Simulation summary

ordered Bi2S1.5Te1.5, I substitutional on S (3-fold site) in a sheet, sublattice concentration 1/6 by LAK (remark: doubtful) -> work function Φ 4.32 eV
NiPdPt2Co4O8 (space group No. 12) by MACE-MPA-0 (machine-learned potential) -> polycrystalline shear modulus in the Voigt-Reuss-Hill approximation 65.39 GPa, E_Hill 174.3 GPa, largest normal-mode wavenumber at the simulation cell's Brillouin-zone center 602.7 cm-1, energy of mixing ΔE_mix (reference states: PdPtCo2O4 and NiPtCo2O4, both in space group P2/m) -11.95 meV atom⁻¹
HfZrSe4 (space group P21/m) by PBE -> formation energy -1.26 eV/atom
ordered Sn0.05Ge0.05Si0.9 (space group No. 8) by GFN1-xTB (tight binding) (remark: doubtful: the gap is so narrow that the bands may be inverted) -> electron effective mass m* 0.41 m_e
Nb2W2S5Se3 (space group P3m1), neutral Nb-on-W antisite (next to 3 S and 3 Se), 48-atom cell, from the pure elements by PET-MAD-S 1.6 (machine-learned potential) (remark: doubtful: it includes the strain energy of another functional's geometry) -> formation enthalpy -1.10 eV
Pd6GeSi2 (space group No. 143), neutral Si vacancy (site 1 of 2), 27 atoms per supercell by SCAN -> density of states within about 0.4 eV of the Fermi energy 0.338 states/eV per atom
GaInO3 (space group No. 8) by PBE -> calculated electronic band gap 1.05 eV; vs lab value: GaInO3 (β-Ga2O3 type, C2/m): band gap = 3.3 eV (approximate)
TiTaCN (space group No. 160), (11-20) surface, film thickness 6.1 Å by BLYP -> density of states within about 0.2 eV of the Fermi energy 0.445 states/eV per atom
MoS2, As substitutional on S in a sheet, sublattice concentration 1/24 by r²SCAN -> energy of substitution 2.20 eV
FeCoTe2, Cu substituting for Fe in a sheet, under +0.75% of biaxial strain in its plane, 11.1% Cu by PBEsol (remark: doubtful: the cells may be in different spin or electronic states, so their differences needn't come from the stated change) -> work function Φ 4.16 eV
ordered Ga0.6Al0.4As (space group No. 8), Zn substitutional on Ga (site 2 of 2), sublattice concentration 1/9 by WC (remark: doubtful: it includes the strain energy of another functional's geometry) -> energy of substitution 0.95 eV
HfZrS4 (space group C2/m), sheet, 2 layers by PBE -> calculated electronic band gap 1.03 eV
HfSnS4 (space group Imma) by r²SCAN -> lattice parameter a 7.302 angstrom, cell length b 7.347 angstrom, length of lattice vector c 10.50 angstrom
Cd3ZnSe4 (space group Cm) by PBEsol+D3(BJ) -> hole effective mass mh* harmonically averaged over directions 0.199 m_e
Zr2NbN3 (space group No. 164), (10-10) surface, film thickness 8.3 Å by optB88-vdW -> work function Φ 3.96 eV
Bi2SeSI2 (space group No. 26) by GW (G0W0 from PBE) -> calculated electronic band gap 2.34 eV
MnFe (space group P4/mmm), (110) surface, 8.6 Å film by PBEsol (remark: doubtful) -> calculated electronic band gap 0.00 eV
marcasite-type OsP2 (space group Pnnm), (010) surface, 14.7 Å film by WC -> electron affinity (EA) 4.91 eV
In4Al2P3As3 (space group No. 8) by r²SCAN -> calculated electronic band gap 1.13 eV
B20 MnSi (space group P213), (001) surface, 4.5 Å film by LDA -> magnetization M 1.03 μB per atom
ordered Ga0.5Al0.5P (space group No. 115), neutral Ga on the P site, 32 atoms per supercell, pure elements as reference by revPBE (remark: doubtful: it includes the strain energy of another functional's geometry) -> formation enthalpy 3.47 eV
fcc Cu, neutral H at an interstitial site, 27 atoms per supercell by PBEsol -> density of states within about 0.4 eV of the Fermi energy 0.285 states/eV per atom
fcc Ca (space group No. 225) by PBEsol -> volume per atom 40.6 Å³ per atom; vs lab value: volume = 43.63 Å³/atom (299 K, diffraction)
GaP (space group No. 166) by PET-OMAD-S (machine-learned potential) -> volume per atom 20.1 Å³ per atom; vs lab value: GaP (F-43m): volume = 20.24 Å³/atom (diffraction)
ordered GaSe0.75S0.25 (space group No. 156), As substitutional on S, sublattice concentration 1/4 by MACE-MPA-0+D3(BJ) (machine-learned potential) -> energy of substitution 1.46 eV
MgZn3S3Se (space group No. 160) by PBE -> lattice parameter a 3.946 angstrom, length of lattice vector c 38.69 angstrom, mass per unit volume 3.778 g/cm^3, mean nearest-neighbour (NN) spacing 2.387 angstrom, closest atom–atom distance 2.351 angstrom
Li2AuGe (space group No. 216), neutral Li vacancy (next to 4 Au and 4 Li), 32 atoms per supercell by PBE -> density of states within about 0.4 eV of the Fermi energy 0.275 states/eV per atom
Sn5SiGe6 (space group No. 156), neutral Ge vacancy (site 4 of 6), 36 atoms per supercell, pure elements as reference by SCAN (remark: doubtful: it includes the strain energy of another functional's geometry) -> formation enthalpy 1.24 eV
Al2B3N5 (space group No. 8), Sn substitutional on Al (site 1 of 2), sublattice concentration 1/6 by SCAN (remark: doubtful: it includes the strain energy of another functional's geometry) -> energy of substitution 7.69 eV
PdNiGe2 (space group No. 11), (010) surface, film thickness 7.0 Å by PBEsol -> mean nearest-neighbour (NN) spacing 2.347 angstrom, slab thickness between the outermost nuclei 5.167 angstrom, closest atom–atom distance 2.278 angstrom
Fe6PtNi (space group No. 187) by revTPSS (remark: doubtful: it includes the strain energy of another functional's geometry) -> formation energy 0.08 eV/atom
Al6As5P (space group No. 8) by PBE -> closest atom–atom distance 2.402 angstrom